Simulation summary

ZnSnBr6, sheet, on the lattice of ZnGeBr6 by DFT (PBEsol) => mean nearest-neighbour (NN) spacing 2.589 angstrom, out-of-plane distance between the outermost atoms 3.055 angstrom, ⟨d_NN⟩ (Sn site, 6-fold coordination) 2.616 angstrom
NaInO2 [R-3m], +1% uniaxial strain along [11-20] by DFT (PBEsol) (remark: doubtful) => orientationally averaged effective hole mass (harmonic average) 1.570 m_0
BaAg₂PAs [No. 107] by DFT (PBEsol) => cell volume per atom 21.6 Å³/atom
SrBiO₂I [No. 63], under biaxial strain of +1% in the (010) plane by r2SCAN+D4 => calculated minimum vertical band gap 3.693 eV
Ga2AlSb3 [P63mc] by DFT (PBEsol) => density 5.106 g cm⁻³, mean nearest-neighbour (NN) spacing 2.652 angstrom, lattice constant a 4.322 angstrom, c-axis lattice parameter 21.38 angstrom, ⟨d_NN⟩ (Sb site, 4-fold coordination) 2.655 angstrom
ordered Hg₀.₅Zn₀.₅S [No. 8], under biaxial strain of +1.6% in the (001) plane by PET-MAD-S 1.6+D3(BJ) (machine-learned potential) => strain energy per atom 2.632 meV atom⁻¹, avg. in-plane stress (+ = tension) 1.177 GPa
zinc-blende CdTe [F-43m], +0.8% uniaxial strain along [001] by PW91 => cell volume per atom 36.3 Å³/atom [experiment: unstrained CdTe (F-43m): volume = 34.01 Å³/atom (diffraction)]
PbZnSe2 [R3m] by DFT-LDA => E_form -0.48 eV atom⁻¹
Zn₃Ge₃P₄F₄ [No. 44], at 6 GPa by DFT (PBE) => density 4.678 g cm⁻³, mean nearest-neighbour (NN) spacing 2.286 angstrom, distance from fluorine to the closest atom in its first coordination shell 2.194 angstrom, relative volume change -19.04 %
RuTeSe [No. 31] by DFT (PBEsol) (remark: without LO-TO splitting) => highest Γ-point phonon frequency 264 cm^-1
ordered Ge₀.₂₅Si₀.₇₅O₂ [No. 71], under biaxial strain of +1.5% in the (001) plane by r2SCAN meta-GGA => calculated minimum vertical band gap 4.323 eV
cinnabar-type HgSe [P3221], +0.5% biaxial strain in the (0001) plane by PBE0@PBE => calculated minimum vertical band gap 1.759 eV [experiment: unstrained HgSe (F-43m): band gap = 0.0 eV (zero-gap material)]
indium nitride by PBE+D3 => cell volume per atom 16.0 Å³/atom [experiment: volume = 15.39 Å³/atom (diffraction)]
trigonal Te [P3221] by r2SCAN meta-GGA => bulk modulus 16 GPa [experiment: bulk modulus = 23 GPa (298 K, isothermal)]
Hf₄WSi₅ [No. 166], at 3 GPa by r2SCAN meta-GGA => cell volume per atom 17.9 Å³/atom
Ge₃C [No. 160] by GFN1-xTB (tight binding) => cell volume per atom 18.6 Å³/atom